compound; space group; case; theory; remark; calculated energy band gap [eV]; lab value
TiV3O8; C2/m; -; MS2; -; 0.00; -
anatase-type ZrO2; I41/amd; +2% biaxial strain in the (001) plane; DFT (PBE); -; 3.49; unstrained ZrO2 (phase not stated): band gap 5.8 eV
VWO5; Pmn21; +1.2% biaxial strain in the (001) plane; DFT-LDA; -; 0.00; -
Cu3Ni2; I4/mmm; +3% uniaxial deformation along [110]; r2SCAN meta-GGA; -; 0.00; -
PbO; -; sheet, on the lattice of SnO; DFT (PBE); -; 3.01; -
Be2KBO3F2; R-3c; +2.4% uniaxial deformation along [0001]; HSE06+D3(BJ); -; 7.90; unstrained Be2KBO3F2 (R32): optical gap 8.43 eV (UV absorption edge)
ZrHf2S2Se4; Cm; -; DFT-LDA; -; 0.50; -
BaS; P63/mmc; initial structure: NiAs type; GW (G0W0@LDA); -; 3.81; BaS (rock salt, Fm-3m): band gap 3.78 eV (indirect)
Ti2GaTlS6; Pmm2; biaxial ε∥ = +1.6%, (001) plane; SCAN; -; 0.24; -
BaGa2As2; P21/c; -; DFT (PBE); -; 1.20; -
MoSTe; R3m; +2% uniaxial strain along [1-100]; r2SCAN meta-GGA; -; 0.55; -
σ-Ni2P2O7; P21/c; +2% biaxial strain in the (001) plane; HSEsol; not the ground state; 4.82; -
Zn2CdO3; I-4m2; under biaxial strain of +1.5% in the (001) plane, other dimensions fixed; HSE06@PBE; -; 1.70; -
CuTaS3; Pnma; +1% biaxial strain in the (001) plane; optB88-vdW; -; 0.45; CuTaS3 (Pnma): optical gap 1.0 eV (roughly, at an unstated temperature, by diffuse reflectance, on a powder)
SrH4As2O8; P-1; -; HSE06@PBE; -; 5.67; -
ZrSnSr2O6; Amm2; pressurized to 2 GPa; DFT (PBE); -; 2.51; -
Al2GaNAs2; P3m1; on the lattice of Al2GaNP2; HSE06 hybrid DFT; -; 0.00; -
cubic CaF2; -; -; PBE0@PBE; -; 10.29; band gap 12.0 eV (approximate value)
SnTeO4; Cmmm; pressurized to 10 GPa; DFT (PBEsol); -; 0.52; -
Mg6SeTe5; Cmmm; biaxial ε∥ = +0.8%, (001) plane; DFT-LDA; -; 0.30; -
PbSnHfTiO6; F-43m; at 9 GPa; DFT (PBE); -; 2.09; -
tetragonal PtS; -; biaxial ε∥ = +2%, (001) plane; GW (G0W0@PBE); -; 1.25; unstrained PtS (tetragonal, B17, P42/mmc): optical gap 0.8 eV (polycrystal)
B2 KI; -; biaxial ε∥ = +2.4%, (110) plane; DFT (PBE); -; 3.15; unstrained KI (NaCl structure, Fm-3m): band gap 6.07 eV
Al; -; pressurized to 4.5 GPa; r2SCAN meta-GGA; -; 0.00; Al (Fm-3m) at ambient pressure: band gap 0 eV (a metal, no gap)